Within PET-OMat-S (machine-learned potential), CuGe2Te3 [Imm2] is found to have a lowest optical phonon at the zone centre (negative if imaginary) of 62.61 cm⁻¹.

Within HSE, AlGa3O4F4 [P-6m2] is found to have a bulk modulus of 169 GPa.

Ti2GaP [R-3m] was studied in GGA-PBEsol, where its elastic constant C13 equals 93.96 GPa, its elastic constant C33 equals 151.7 GPa, its elastic constant C44 equals 78.16 GPa, its Drude plasma energy (mean over directions) equals 2.839 eV, its Drude plasma energy (in the basal plane) equals 2.757 eV and its Drude plasma energy (along c) equals 2.997 eV.

Within GGA-PBEsol, TaTi2Mo3 [P4/mmm] is found to have a lowest optical phonon at the zone centre (negative if imaginary) of 46.71 cm⁻¹, a resistivity from phonons at 300 K (in the basal plane) of 22.03 μΩ cm, a resistivity from phonons at 300 K (along c) of 24.55 μΩ cm, an electron-phonon coupling constant λ of 1.186 and an electrons' mean free path at 300 K of 2.555 nm.

ScPdSi [P-6m2] was studied in r²SCAN, where its calculated band gap equals 0.00 eV. Experimentally, ScPdSi (Pnma) has a band gap of 0 eV (a metal, no gap).

W3Ru [Pm-3n] was studied in PET-OMAD-S (machine-learned potential), where its longitudinal speed of sound in a polycrystal equals 4.949 km/s, its transverse speed of sound in a polycrystal equals 2.447 km/s and its elastic Debye temperature equals 329.5 K.

Within r²SCAN+SOC, Sc8Zr2ZnHg [I4/mmm] is found to have a formation energy of -0.14 eV/atom.

Within GGA-PBEsol, ReAlGe [P4/nmm] (remark: without LO-TO splitting) is found to have a highest zone-center phonon of 416 cm-1.

Cd3ZnSe4 [I-42m] was studied in r²SCAN, where its volume equals 27.2 Å³/atom.

BaPt3O6 [Cmmm] was studied in BEEF-vdW (remark: doubtful: it includes the strain energy of another functional's geometry), where its formation energy equals -0.94 eV/atom.

CuHg2AlTe4 [I-4] was studied in PET-MAD-S 1.6 (machine-learned potential), where its lowest optical phonon at the zone centre (negative if imaginary) equals 33.06 cm⁻¹, its mean lattice thermal conductivity at 300 K equals 1.489 W/(m K), its lattice thermal conductivity across the c axis at 300 K equals 1.472 W/(m K), its lattice thermal conductivity along the c axis at 300 K equals 1.522 W/(m K) and its mean lattice thermal conductivity at 300 K with a single isotope of each element equals 1.494 W/(m K).

Ga3AlP2Sb2 [P3m1] was studied in rMGGAC, where its calculated band gap equals 0.61 eV.